First-principles data

Formula; Symmetry; Case; Functional; Remark; Calculated band gap Eg [eV]; lab value
MoWTaHf; No. 47; keeping the TiTaWMo lattice; HSEsol; -; 0.0; -
PdMgSrSi2; No. 22; -; LDA; -; 0.0; -
Sn2SrSb2; No. 166; keeping the SrAl2Sb2 lattice; r2SCAN; -; 0.0; -
WVGe2Si2; No. 12; keeping the TaWGe2Si2 lattice; HSE06; -; 0.0; -
CdUNAs; No. 166; -; PBEsol+SOC; doubtful; 0.0; -
TlAgGeBr6; No. 149; -; r2SCAN; -; 0.7; -
NiPtF6; R-3; +1.5% biaxial strain in the (10-10) plane; B1WC; -; 3.6; -
Al2B4N5Sb; R3; -; B3PW91; -; 4.0; -
Ti3Ge; No. 221; -; r²SCAN+SOC; -; 0.0; -
WCu2Br6; No. 148; -; rVV10; -; 0.0; -
CsKH2I4; I422; at 1.5 GPa; HSE06; -; 4.6; -
ordered In0.5Ga0.5N; No. 166; biaxially strained by +1.6% in the (10-10) plane, cell otherwise fixed; N12; -; 0.5; In0.5Ga0.5N (alloy, wurtzite, P63mc): band gap = 1.75 eV (film, 295 K, optical absorption)
Pt4VMnMo2; No. 65; -; PBEsol+DMFT; -; 0.0; -
AgScO2; No. 194; at 4 GPa; HSE06; -; 3.6; AgScO2 (R-3m) at ambient pressure: optical gap = 3.8 eV (powder, diffuse reflectance)
CaMgInZn2; F222; -; HSE06; -; 0.0; -
Pd4Se; No. 114; (001) plane strained biaxially by -3%; PBEsol; -; 0.0; unstrained Pd4Se (P-421c): band gap = 0 eV (a metal, no gap)
Ni2RuSi3; No. 123; -; HISS; -; 0.0; -
BeMgGe2P4; No. 82; -; HSEsol; -; 1.9; -
NaCaClBr2; Cmcm; -; HSE06; -; 5.4; -
Zn3Ir3Mg2; No. 38; -; r2SCAN; -; 0.0; -
Al2AuAgLa8; No. 139; +1.5% shear deformation between [100] and [001]; AM05; -; 0.0; -
GeTiO4; Pmma; on the lattice of HfTiO4; SCAN0; -; 4.6; -
NbTi2Mo3; Amm2; -; r²SCAN+SOC; -; 0.0; -
SnAgCsCl6; No. 149; +6.75% shear deformation between [11-20] and [1-100]; GW (G0W0@HSE06); -; 4.9; -
Al3Ru4Ge; No. 47; -; PBEsol; -; 0.0; -
InGa2AlSb4; Amm2; -; HSE06; -; 0.7; -
CdZn2BeSe4; No. 111; -; evGW@r²SCAN; -; 3.0; -
brannerite-type manganese(II) metavanadate; -; -; PBEsol; doubtful: the gap is so narrow that the bands may be crossed or inverted; 0.0; band gap = 1.31 eV (powder, diffuse reflectance)
In3AuZr4; No. 123; -; LDA; -; 0.0; -
Nb6ReAl; Pm-3; -; r2SCAN; -; 0.0; -
AlGa2B2N5; No. 44; at 6 GPa; HISS; -; 4.9; -
MgZrRhZn; F-43m; -; rSCAN; -; 0.0; -